Simulation summary

When ordered MgAs0.5Sb1.5 (Cmc21) is calculated with DFT (r2SCAN), the volume is 32.5 Å³ per atom.
We ran HSE06+D3(BJ) on C26H28N4O2 (P21/c) (at 1 GPa) and found that its volume is 8.4 Å³ per atom. Experimentally, C26H28N4O2 (P21/c) at ambient pressure has a volume of 9.32 Å³/atom (243 K, diffraction).